First-principles data

We ran r2SCAN on F substituting for O (site 3 of 4) in Pb2MoO5 (C2/m) (1 in 20) (remark: doubtful: two programs disagree under PBEsol) and found that its largest spin moment on one atom is 0.385 μB. When MnVSe3 (Pm) is calculated with r2SCAN+rVV10, the largest spin moment on one atom is 3.796 μB. We ran LDA on the (10-11) surface of PbMn2Cl6 (P-31m) (12.4 Å film) and found that its largest spin moment on one atom is 4.772 μB. We ran HSE06 on double perovskite Ba2YOsO6 (remark: not the ground state; doubtful: differences from other cells or methods may come from unequal k-meshes, smearings or other settings) and found that its largest spin moment on one atom is 1.671 μB. Experimentally, it has an ordered moment of 1.65 μB (for Os, at 3.5 K, by neutron diffraction, on a powder). When sodium magnesium copper fluoride (NaMgCuF6) (P312, no. 149) is calculated with PBEsol, the largest spin moment on one atom is 1.120 μB. We ran MS-B86bl on an In-on-Zr substitution (InZr) in Rb2ZrCl4Br2 (C2/m, no. 12) (1-in-4 replacement) and found that its largest spin moment on one atom is 0.122 μB. We ran r2SCAN on Pu2SOF2 (P-4m2, no. 115) and found that its largest spin moment on one atom is 5.028 μB. We ran HSE06+SOC on Ru substituting for Ga in zinc-blende GaP (F-43m) (1 in 27) and found that its largest spin moment on one atom is 0.387 μB and its largest orbital moment on one atom, in size is 0.234 μB. When a (010) slab of double perovskite Ca2FeReO6 (5.5 Å thin film) is calculated with PBEsol (remark: doubtful: differences from other cells or methods may come from unequal k-meshes, smearings or other settings), the largest spin moment on one atom is 2.865 μB. We ran HSE06 on magnesium vanadium oxide (Mg5VO6) (C2/m, no. 12) and found that its largest spin moment on one atom is 2.631 μB. When manganese oxide (Mn3O4) (I4_1/a, no. 88) is calculated with PBEsol, the largest spin moment on one atom is 3.620 μB. Measurements on Mn3O4 (hausmannite, I41/amd) find an ordered moment of 3.25 μB (for Mn, 4.7 K, octahedral B' site). We ran HSE06 on the (100) surface of VAlO3 (P21/m) (14.7 Å film) (remark: not the ground state) and found that its largest spin moment on one atom is 1.695 μB.